Computed values

Task: estimate the DFT (PBE) result for Na2ZnGe2Se6 in I4/mcm.
Answer: volume 28 Å³ per atom
Experimentally, it has a volume of 25.62 Å³/atom (293 K, diffraction).

Task: estimate the DFT (LDA) result for EuVO4 in I41/amd.
Answer: heat of formation -3.0 eV per atom

Q: What does r2SCAN+rVV10 give for AgAuTe4 in P2/c?
A: The bulk modulus B is 36 GPa.
In experiments on it, the bulk modulus is 41.1 GPa (low-pressure monoclinic P2/c, single crystal, 300 K, high-pressure XRD).

Q: What does optB88-vdW give for cubic Laves phase GdRh2?
A: The spin moment per Gd atom is 6.97 μ_B.

Q: What does optB88-vdW give for C15 RbBi2?
A: The heat of formation is -0.4 eV per atom.

Task: estimate the hybrid DFT (HSE06) result for KSbSe2 in #2.
Answer: heat of formation -0.8 eV per atom

Q: What does MS2 give for delta-TiH2?
A: The volume is 7 Å³ per atom.
Experimentally, TiH2 (Fm-3m) has a volume of 7.42 Å³/atom (diffraction).

Task: estimate the r2SCANh result for ferruccite (NaBF4) in #63.
Answer: a 6.762 angstrom, unit cell dimension b 6.076 angstrom and length of lattice vector c 6.756 angstrom
Experimentally, NaBF4 (Cmcm) has a = 6.842, b = 6.272, c = 6.795 Å (293 K, synchrotron powder XRD, on the paper's own axes).

Task: estimate the RPBE result for Ca3Al2Si3O12 garnet.
Answer: c33 266 GPa, c44 89.3 GPa and c66 89.3 GPa
In the lab, it shows a C44 of 102.9 GPa (grossular garnet, single crystal, 300 K).

Task: estimate the r2SCANh result for Co2MnGe in #225.
Answer: heat of formation -0.2 eV per atom
In experiments on it, the formation enthalpy is -126.4 kJ/mol, or -0.3275 eV/atom (powder, 298 K, high-temperature direct synthesis calorimetry).

Q: What does rVV10 give for K3B6O10Cl in R3m?
A: The volume is 13 Å³ per atom.
In experiments on it, the volume is 12.99 Å³/atom (296 K, diffraction).

Q: What does DD-r2SCANH with spin-orbit coupling give for zincblende CdTe in #216 (at the r2SCAN+rVV10 geometry)?
A: The computed electronic band gap is 1.6 eV.
When CdTe (F-43m) is measured, the band gap is 1.44 eV.

Q: What does r2SCAN+D4 give for rhombohedral SbI3 in R-3?
A: The volume is 42 Å³ per atom.
Experimentally, SbI3 (R-3) has a volume of 42.20 Å³/atom (diffraction).

Task: estimate the MS2 result for USi2 in I41/amd.
Answer: spin moment per U atom 0.00 μ_B

Q: What does RPA give for B27 FeB (at the r²SCAN equilibrium geometry)?
A: The heat of formation is -0.2 eV per atom.
In experiments on it, the formation enthalpy is -71.1 kJ/mol, or -0.368 eV/atom (298 K).

Q: What does r2SCAN+D3 give for eulytine-type Bi4Ge3O12?
A: The bulk modulus B is 62 GPa.

Task: estimate the HSE06 with spin-orbit coupling result for monoclinic GeP in C2/m (on the r2SCAN+rVV10 structure).
Answer: computed minimum direct band gap 1.34 eV
Experiment gives it a band gap of 0.9 eV.

Task: estimate the B3LYP result for Ce3Ga3Ge2O10S3 in #190.
Answer: computed electronic band gap 3.3 eV

Q: What does r2SCAN-L give for TiCl4 in #14?
A: The computed minimum direct band gap is 3.46 eV.

Task: estimate the PET-MAD (a learned potential that was trained on r2SCAN), at its own relaxed structure and not DFT's result for LaPt in #63.
Answer: heat of formation -1.3 eV per atom
In the lab, LaPt (Cmcm) shows a formation enthalpy of -199 kJ/mol (298 K, high temperature calorimetry).

Task: estimate the r2SCAN+D3 result for lacunar spinel GaNb4S8.
Answer: spin moment per Nb atom 0.00 μ_B

Task: estimate the DFT (r2SCAN) result for Ruddlesden-Popper Sr2TiO4 in I4/mmm.
Answer: computed electronic band gap 2.4 eV
In the lab, it shows a band gap of 3.33 eV (Ruddlesden-Popper n=1 layered perovskite, tetragonal, powder, UV-Vis diffuse reflectance).

Q: What does BLYP give for Ba2YGaTe5 in #36?
A: The a is 4.587 angstrom, the unit cell dimension b is 21.231 angstrom and the length of lattice vector c is 14.617 angstrom.
When it is measured, a = 4.441, b = 20.035, c = 14.053 Å (153 K, diffraction, on the paper's own axes).

Task: estimate the vdW-DF3-opt2 result for zincblende InP in #216.
Answer: c33 89.1 GPa, c44 41.1 GPa and c66 41.1 GPa
Experiment gives it a C44 of 45.6 GPa (zincblende, 300 K).